Calculated properties

Compound & Symmetry & Case & Functional & Remark & Result & expt. \\
\hline
Al2 Cd1 Cl8 Zn1 & P1, no. 1 & - & LDA & - & calculated electronic band gap 2.9 eV & - \\
beta-Sn & - & biaxial ε$_{∥}$ = +1.6%, (100) plane & optB88-vdW & - & near-Fermi-level density of states (DOS, window half-width ≈ 0.2 eV) 0.514 states/eV per atom; average band velocity magnitude at E$_{F}$ 11.97 10⁵ m/s; total energy per atom referenced to zero strain 2.243 meV per atom; ⟨σ$_{∥}$⟩ (tension positive) 0.251 GPa & - \\
Ga2 Ru1 & Fddd, no. 70 & 3 GPa & r²SCAN & - & mean atomic volume 14 Å^3/atom & - \\
Al1 In2 Lu1 S6 & R3, no. 146 & - & r2SCAN+SOC & - & heat of formation -1.2 eV/atom & - \\
Al4 Ba1 Zn3 & P4/mmm, no. 123 & - & r²SCAN & - & mean atomic volume 20 Å^3/atom & - \\
Cs4 Li1 Na3 Se4 & I$\bar{4}$2m, no. 121 & - & PET-OMAD-S+D3(BJ) (machine-learned potential) & - & bulk modulus B 24 GPa & - \\
Cd1 Se4 Te1 Zn4 & R3m, no. 160 & - & M08-HX & - & calculated electronic band gap 3.2 eV & - \\
Rb2PbCd2Se4 & C2/m & +2% uniaxial strain along [010] & DD-RSH-CAM & - & calculated electronic band gap 2.4 eV & - \\
lithium niobate-type MgTiO$_{3}$ & - & +2% (10$\bar{1}$0) biaxial strain, out-of-plane dimension fixed & r²SCAN & - & wavenumber of the lowest-lying optical phonon at the Brillouin zone centre (negative if imaginary) 234.3 cm⁻¹; ⟨ε$_{∞}$⟩ 4.603; directionally averaged long-wavelength refractive index 2.145 & unstrained MgTiO3 (geikielite (hexagonal), R-3): refractive index 2.19 (mean index) \\
RbScGeBr6 & P312 & - & PET-OMat-S (machine-learned potential) & - & wavenumber of the lowest-lying optical phonon at the Brillouin zone centre (negative if imaginary) 23.12 cm⁻¹ & - \\
Mo2 Sb1 Sn3 & Fmm2, no. 42 & - & rSCAN & doubtful: it includes the strain energy of another functional's geometry & heat of formation 0.0 eV/atom & - \\
Ga1 Nb1 Pd1 & I4mm, no. 107 & - & PBEsol & - & mean atomic volume 15 Å^3/atom & - \\
ordered W$_{0.75}$Mo$_{0.25}$C & P$\bar{6}$m2, no. 187 & - & r²SCAN & - & near-Fermi-level density of states (DOS, window half-width ≈ 0.2 eV) 0.153 states/eV per atom & - \\
Sc3GaO & Pm-3m & - & LAK & - & near-Fermi-level density of states (DOS, window half-width ≈ 0.2 eV) 0.638 states/eV per atom & - \\
Ta2 Ti1 W2 & C2/m, no. 12 & - & r²SCAN & - & near-Fermi-level density of states (DOS, window half-width ≈ 0.2 eV) 0.968 states/eV per atom & - \\
S7 Se1 Sn2 Ta2 & P3m1, no. 156 & - & optB86b-vdW & doubtful: it includes the strain energy of another functional's geometry & heat of formation -0.8 eV/atom & - \\
Si1 Zn2 & Fm$\bar{3}$m, no. 225 & biaxial ε$_{∥}$ = -2%, (001) plane & PBEsol & - & calculated electronic band gap 0.0 eV & - \\
Pd1 Sr1 & R$\bar{3}$m, no. 166 & with the lattice vectors of SrCu & r²SCAN & - & mean nearest-neighbour distance 2.834 Å; mean bond length between the Pd site and its 3 nearest neighbours 2.476 Å & - \\
wurtzite ZnTe & P6$_{3}$mc, no. 186 & shear strain of +2.25% between the [0001] and [1$\bar{1}$00] directions & Stillinger-Weber (force field) & - & total energy per atom referenced to zero strain 0.831 meV per atom; shear component of the stress tensor 0.419 GPa & - \\
Ag1 S4 Sn2 Y1 & P2/m, no. 10 & +2% strain along [001], no Poisson relaxation & HSE06 & - & calculated electronic band gap 1.2 eV & - \\
zinc-blende GaSb & F$\bar{4}$3m, no. 216 & - & PBEsol & without LO-TO splitting & highest phonon wavenumber at q = 0 (without LO–TO splitting) 219 cm⁻¹ & highest zone-centre phonon 225.6 cm⁻¹ (zinc blende, Raman scattering) \\
Br6 Ge1 Na2 Sr1 & R3, no. 146 & - & PET-OMAD-S (machine-learned potential) & - & shear modulus (VRH average) 7.37 GPa; aggregate Young's modulus Y (VRH) 19.84 GPa; single-crystal elastic constant C11 30.25 GPa; single-crystal elastic constant C12 16.92 GPa; single-crystal elastic constant C13 17.87 GPa; single-crystal elastic constant C33 28.58 GPa & - \\
Al1 Hf1 Ir1 Ru1 & F$\bar{4}$3m, no. 216 & - & r²SCAN & - & wavenumber of the lowest-lying optical phonon at the Brillouin zone centre (negative if imaginary) 175.4 cm⁻¹ & - \\
Ga5 In2 P7 & R3m, no. 160 & - & PET-OMAD-S (machine-learned potential) & - & bulk modulus B 73 GPa & - \\
Rh1 Sb1 V1 & F$\bar{4}$3m, no. 216 & 2.5 GPa & CHGNet 0.3.0 (machine-learned potential) & - & mean atomic volume 19 Å^3/atom & - \\
P1 Sc2 Se1 & P6$_{3}$/mmc, no. 194 & - & MACE-MPA-0 (machine-learned potential) & - & bulk modulus B 84 GPa & - \\
Al3 In2 P2 Sb3 & R3m, no. 160 & - & PBEsol & without LO-TO splitting & highest phonon wavenumber at q = 0 (without LO–TO splitting) 413 cm⁻¹ & - \\
As1 Ca1 Na1 O4 & I$\bar{4}$, no. 82 & - & HSE12s & - & calculated lowest direct bandgap 6.125 eV & - \\
Ba1 Li2 Ni3 & P6/mmm, no. 191 & - & TM & - & mean atomic volume 15 Å^3/atom & - \\
Hf2 In1 N1 & R3m, no. 160 & - & HSEsol & - & calculated electronic band gap 0.0 eV & - \\
monoclinic ZrMo$_{2}$O$_{8}$ & C2/c, no. 15 & +2% strain along [100], no Poisson relaxation & PET-MAD-S 1.6 (machine-learned potential) & - & total energy per atom referenced to zero strain 2.867 meV per atom; σ (uniaxial, tension positive) 3.535 GPa & - \\
YRh3B2 & P6/mmm & - & r²SCAN & - & ρ$_{0λ}$ along c 5.767 10⁻¹⁶ Ω m² & - \\